Relaxed structures from a DFT study of interstitial Ni in HfSiO4 (I41/amd)

They can include metastable forms and reference structures, such as a clean host or a free molecule. Learned potentials proposed many of the starting structures, and made any amorphous part.

A periodic cell (Hf16NiO64Si16, charge -1, atomic moments summing to 0.8 μB), relaxed in r2SCAN:
97
Lattice="6.5812 -6.5812 5.9708 6.5812 6.5812 5.9708 -6.5812 -6.5812 5.9708" pbc="T T T"
Ni 1.451 -0.033 2.586
O 1.322 -1.977 2.707
O -1.196 -1.661 2.654
Si 0.047 -1.53 3.715
Hf 3.323 1.704 3.784
O 3.367 -2.835 4.132
O 3.351 -0.4 4.166
O -0.01 -2.79 4.816
O -0.051 -0.406 4.923
Hf -0.014 -4.866 5.213
Si 3.335 -1.633 5.225
O 4.413 -4.782 5.546
O -4.528 -4.957 5.649
O -2.09 -4.915 5.649
O 2.031 -4.914 5.645
O 2.097 1.656 5.679
O 4.522 1.67 5.652
O 2.107 -1.638 6.29
O 4.538 -1.638 6.319
Si -3.313 -4.922 6.724
Si 3.273 -4.904 6.698
Hf 6.607 -1.674 6.742
Hf 0.013 -1.62 6.71
Si 3.316 1.659 6.744
Hf 6.602 5.03 6.74
O 6.023 -6.058 6.874
O -0.009 -6.13 7.14
O -0.002 -3.699 7.129
O 6.629 -3.749 7.145
O 6.595 0.433 7.147
O 6.563 2.871 7.1
O -3.245 -6.157 7.803
O 3.291 -6.133 7.769
O -3.287 -3.715 7.81
O 3.297 -3.704 7.793
O 3.323 0.438 7.813
O 3.306 2.877 7.815
Hf -3.198 -8.297 8.188
Hf 3.335 -8.211 8.207
Si 6.565 -5.089 8.156
Si 0.014 -4.911 8.214
Hf 3.315 -1.638 8.207
Si 6.579 1.676 8.199
O -1.157 -8.215 8.621
O 1.262 -8.201 8.633
O -1.193 -1.63 8.63
O 1.251 -1.649 8.606
O 5.388 -1.639 8.632
O 7.824 -1.627 8.642
O -1.196 -4.896 9.301
O 1.241 -4.92 9.278
O 5.376 -4.914 9.301
O 5.367 1.68 9.292
O 7.798 1.686 9.28
O 7.81 -4.721 9.402
Si 0.048 -8.196 9.714
Hf 3.329 -4.926 9.689
Si 0.041 -1.641 9.693
Si 6.601 -1.611 9.714
Hf 3.288 1.657 9.719
Hf 9.86 1.673 9.695
O 3.303 -9.435 10.131
O 3.326 -7.001 10.118
O 3.321 -2.855 10.108
O 9.91 -2.823 10.123
O 3.316 -0.423 10.122
O 9.897 -0.394 10.131
O 0.077 -0.411 10.742
O 0.019 -9.41 10.792
O 0.027 -6.981 10.787
O 0.038 -2.851 10.768
O 6.581 -2.803 10.817
O 6.595 -0.379 10.776
Hf -0.063 -11.492 11.184
Si 3.309 -8.216 11.202
Hf 0.025 -4.905 11.208
Hf 6.596 -4.885 11.204
Si 3.316 -1.645 11.191
Si 9.898 -1.613 11.204
O 2.095 -4.935 11.607
O 4.525 -4.932 11.607
O 2.087 -8.217 12.276
O 4.505 -8.226 12.301
O 2.11 -1.668 12.272
O 4.54 -1.651 12.267
O 11.1 -1.666 12.28
O 8.673 -1.623 12.27
Si 3.312 -4.96 12.678
Hf 6.616 -1.607 12.688
O 6.606 -6.131 13.132
O 6.595 -3.688 13.107
O 3.295 -6.167 13.761
O 3.35 -3.752 13.758
Hf 3.315 -8.22 14.188
Si 6.601 -4.907 14.186
O 5.372 -4.916 15.25
O 7.822 -4.893 15.25

A periodic cell (Hf16NiO64Si16, charge -3, atomic moments summing to 0.6 μB), relaxed in r2SCAN:
97
Lattice="6.5812 -6.5812 5.9708 6.5812 6.5812 5.9708 -6.5812 -6.5812 5.9708" pbc="T T T"
Ni 1.463 -0.114 2.62
O -1.241 -1.637 2.71
Si 0.229 -1.609 3.604
Hf 3.306 1.647 3.769
O 3.257 -2.846 4.15
O 3.534 -0.398 4.205
O 0.09 -2.789 4.86
O -0.113 -0.432 4.905
Hf 0.005 -4.873 5.203
Si 3.347 -1.622 5.226
O -4.523 -4.957 5.637
O -2.09 -4.927 5.645
O 4.417 -4.776 5.551
O 4.454 1.605 5.589
O 2.041 -4.953 5.681
O 2.059 1.618 5.698
O 4.544 -1.682 6.336
O 2.132 -1.575 6.303
Si -3.318 -4.938 6.72
Si 3.288 -4.91 6.712
Hf 0.011 -1.613 6.655
Si 3.306 1.651 6.73
Hf 6.612 -1.576 6.769
Hf 6.591 4.973 6.811
O 6.041 -6.054 6.882
O 6.182 2.857 6.864
O -0.027 -6.135 7.137
O 0.007 -3.698 7.135
O 6.639 -3.725 7.153
O 6.684 0.58 7.181
O -3.285 -6.163 7.806
O 3.306 -6.132 7.786
O -3.292 -3.726 7.802
O 3.296 -3.701 7.795
O 3.37 0.451 7.826
O 3.293 2.878 7.792
Si 6.579 -5.078 8.146
Hf -3.375 -8.348 8.232
Hf 3.352 -8.209 8.218
Si 0.015 -4.917 8.207
Hf 3.31 -1.632 8.204
Si 6.697 2.009 8.209
O 7.482 3.716 8.465
O -1.209 -8.231 8.621
O 1.228 -8.189 8.639
O -1.198 -1.619 8.613
O 1.257 -1.606 8.582
O 5.392 -1.599 8.631
O 7.824 -1.622 8.663
O 1.253 -4.953 9.253
O -1.205 -4.911 9.277
O 5.374 -4.929 9.287
O 5.428 1.838 9.301
O 7.801 -4.764 9.401
O 7.827 1.488 9.351
Si -0.001 -8.202 9.711
Hf 3.319 -4.93 9.693
Si 0.044 -1.623 9.671
Si 6.593 -1.614 9.729
Hf 9.846 1.636 9.709
Hf 3.337 1.667 9.702
O 3.267 -9.439 10.128
O 3.285 -6.996 10.142
O 3.327 -2.85 10.089
O 9.898 -2.849 10.131
O 3.306 -0.42 10.133
O 9.908 -0.422 10.129
O 0.065 -2.879 10.662
O 0.073 -0.4 10.724
O 0.006 -9.413 10.795
O 0.003 -6.997 10.815
O 6.557 -2.83 10.803
O 6.542 -0.403 10.807
Hf -0.051 -11.492 11.19
Si 3.294 -8.225 11.203
Hf 6.575 -4.952 11.194
Hf -0.028 -4.905 11.2
Si 3.298 -1.656 11.196
Si 9.874 -1.634 11.212
O 2.082 -4.902 11.604
O 4.504 -4.936 11.602
O 4.491 -8.272 12.293
O 2.078 -8.224 12.285
O 2.074 -1.745 12.25
O 4.505 -1.657 12.272
O 8.636 -1.629 12.261
O 11.066 -1.629 12.292
Si 3.295 -4.986 12.677
Hf 6.563 -1.622 12.705
O 6.583 -6.131 13.131
O 6.579 -3.698 13.107
O 3.314 -6.21 13.739
O 3.336 -3.812 13.787
Hf 3.321 -8.245 14.194
Si 6.605 -4.909 14.188
O 7.843 -4.894 15.234
O 5.382 -4.922 15.26
